Simulation summary

crystal, symmetry, case, theory, remark, result, expt.
ordered Cd0.5Hg0.5InAlO4, "Pm, no. 6", -, DFT (PBE), doubtful, directionally averaged hole effective mass (harmonic mean) 2.852 m₀, -
AlZr2N, "P63/mmc, no. 194", "neutral interstitial H, 32-atom supercell, elemental reference states", optB88-vdW, doubtful: it includes the strain energy of another functional's geometry, formation enthalpy -0.13 eV, -
ordered In0.5Al0.5Br2, "P-1, no. 2", -, B3LYP, -, theoretical Eg 3.30 eV, -
NaBiSO, I41md, -, DFT (PBE), -, conduction-band effective mass 0.39 m₀, -
NbGa2SbO8, "Cm, no. 8", "neutral O vacancy (site 8 of 8), calculated in a cell of 36 atoms", DFT (PBEsol), -, theoretical widest band gap in the vicinity of the Fermi level 1.509 eV; theoretical energy of the lowest unoccupied state relative to the highest occupied state 1.031 eV, -
ordered Hf0.75Ti0.25C, "R-3m, no. 166", "(11-20) surface, t_film = 4.8 Å", DFT-LDA, -, mean nearest-neighbour distance 2.180 Å; film thickness (nucleus to nucleus) 3.140 Å; minimum nearest-neighbour distance 2.103 Å, -
hexagonal close-packed nickel, -, -, r2SCAN+rVV10, -, D(E) averaged from about 0.2 eV below to about 0.2 eV above EF 1.683 states/eV per atom; Fermi-surface average of vF 2.359 10⁵ m/s; spin polarization near the Fermi level -82.63 %; max. atomic spin moment ms 0.693 μB, "Ni (fcc, Fm-3m): ordered moment = 0.6 μB (for Ni, 0 K, neutron diffraction)"
AlN, F-43m, -, rSCAN, -, V/N 10.4 Å3/atom, AlN (P63mc): volume = 10.43 Å³/atom (diffraction)
ordered ZnSe0.5S0.5, "Pmn21, no. 31", -, PET-OMat-S (machine-learned potential), -, E_form -0.75 eV atom⁻¹, -
ordered WS1.5Se0.5, "P-3m1, no. 164", "substitutional Sb impurity at the Se site, 1 of 6 replaced", PBE+D3(BJ), -, ΔE_sub 2.20 eV, -
fcc titanium, -, "(111) surface, t_film = 4.7 Å", PET-OMat-S (machine-learned potential), -, surface energy 1.55 J/m², "Ti (phase not stated): mean surface energy = 1.7 J/m² (high temperature, printed temperature unit doubtful)"
VWO4, "Cmmm, no. 65", "(010) surface, t_film = 10.3 Å", DFT (PBE), -, D(E) averaged from about 0.2 eV below to about 0.2 eV above EF 0.517 states/eV per atom; spin polarization near the Fermi level 45.11 %; max. atomic spin moment ms 1.391 μB, -
monoclinic hafnium dioxide, -, "(010) surface, t_film = 7.7 Å", LAK, -, CBM depth below vacuum 1.89 eV, HfO2 (phase not stated): electron affinity = 2.7 eV
chromium trichloride (CrCl3), -, freestanding sheet, DFT (PBEsol), -, CBM depth below vacuum 4.72 eV, -
InTe, R3m, "sheet, 1 layer", HSE06@PBE, -, CBM depth below vacuum 3.58 eV, -
ordered Ga0.2Al0.8As, "R3m, no. 160", "substitutional Ge impurity at the As site (site 2 of 5), 1 of 15 replaced", DFT (PBEsol), -, ΔE_sub 1.81 eV, -
RuFe7, "Im-3m, no. 229", "neutral Fe-on-Ru antisite, 32-atom supercell, Ru-rich conditions", DFT (PBEsol), -, formation enthalpy -0.66 eV, -
In2GaP3, P3m1, "Si substituting for P (next to 3 Ga and 1 In), 16.7% Si", DFT (PBEsol), -, "a 4.053 Å; unit cell dimension c 10.09 Å; doped-site bond distance d_avg, averaged over the 4 nearest neighbours 2.509 Å; lattice volume change on a per-atom basis 1.303 %", -
Zn2MgTe3, "Imm2, no. 44", "(100) surface, t_film = 10.9 Å", WC, doubtful: it includes the strain energy of another functional's geometry, surface energy 0.39 J/m², -
ordered Hf0.75Zr0.25S2, "P-3m1, no. 164", "freestanding sheet, layer number N = 1", PBE+D3(BJ), -, conduction-band effective mass 0.41 m₀, -
In2GaP2Bi, "P3m1, no. 156", "substitutional Si impurity at the Bi site, 1 of 4 replaced", r2SCAN meta-GGA, -, D(E) averaged from about 0.4 eV below to about 0.4 eV above EF 0.103 states/eV per atom, -
In2GaN3, I-4m2, "(100) surface, 3.4 Å film", DFT (PBE), -, valence band maximum below the vacuum level 5.22 eV, -
gallium antimonide (GaSb), -, "substitutional Zn impurity at the Ga site, 1 of 16 replaced", r2SCAN+rVV10, doubtful: it includes the strain energy of another functional's geometry, ΔE_sub 0.30 eV, -
rock-salt hafnium mononitride, -, "(001) surface, t_film = 13.5 Å", DFT (PBEsol), -, work function Φ 2.33 eV, HfN (Fm-3m): work function = 3.7 eV